Calculations on Zn2MgS3 in Cmc21, #36 with r2SCAN+rVV10 yield a shear modulus of 28 GPa and a Young's modulus of 75 GPa.
With r2SCAN+DMFT at 600 K, paramagnetic, we obtain for Ni2Ba3O6 in I4/mmm, #139 a largest instantaneous local moment along one axis by DMFT of 1.43 μB, a paramagnet's largest lasting local moment along one axis by DMFT of 0.88 μB and a gap of the paramagnet by DMFT of 0.0 eV.
Calculations on niningerite (magnesium sulphide) with the RPA on the volume (on r2SCAN's orbitals) yield a volume by the RPA of 17.35 Å³ per atom. In the lab, it shows a volume of 17.61 Å³/atom (diffraction).
Calculations on LaSbS3 in Pna21, #33 with HSE06 yield a theoretical least direct gap of 0.71 eV.
Calculations on SrZrTeO6 in P312 with r2SCAN yield a formation energy of -2.55 eV/atom.
With r2SCAN+U, we obtain for defect chalcopyrite CdGa2S4 in I-4 a volume of 22.8 Å³/atom. Measurements on it find a volume of 22.37 Å³/atom (diffraction).
Calculations on MgZrO3 (magnesium zirconate) in R-3, #148 with HSE06 yield a theoretical band gap of 6.31 eV.
With r2SCAN, we obtain for NbInO3 in Fd-3m, #227 a density of 5.74 g/cm³, an energy above competing phases of 67 meV/atom, a cohesive energy of 5.74 eV/atom and a states at Fermi level of 0.05 per eV per atom.
Calculations on the (11-1) surface of Cu2Al2SeS3 in C2 with r2SCAN yield a surface energy of 0.58 J/m2.
With r2SCAN, we obtain for a TiZrAs(001) slab in I4/mmm, #139 a work function of 2.86 eV.
Calculations on Ga2Ti6N in P4/mmm, #123 with r2SCAN yield a density of 5.48 g/cm³, an energy above competing phases of 54 meV/atom, a cohesive energy of 5.04 eV/atom and a states at Fermi level of 0.80 per eV per atom.
Calculations on SbAs3Te6 in Cm (light: sun, lifetime: 1, gap: HSE06, bands: semilocal) with HSE06, with r2SCAN's spin-orbit correction yield a theoretical band gap in the cell of 0.56 eV.
Calculations on InZnAgTe3 in C222, #21 with r2SCAN yield a density of 5.78 g/cm³, an energy above competing phases of 15 meV/atom and a cohesive energy of 2.68 eV/atom.
With HSE06, we obtain for MgAuSb in F-43m a theoretical band gap of 0.00 eV.
Calculations on Na3FeB2O6 in P21/c, #14 with r2SCAN+U yield a largest atomic moment of 3.97 μB, a magnetisation of 0.00 T and a lead of parallel spins over the best other order of -8 meV per magnetic atom.
Calculations on NbNiAs2 in Pnma with r2SCAN+rVV10 yield a density of 8.18 g/cm³, an energy above competing phases of -4 meV/atom, a cohesive energy of 5.02 eV/atom and a states at Fermi level of 0.37 per eV per atom.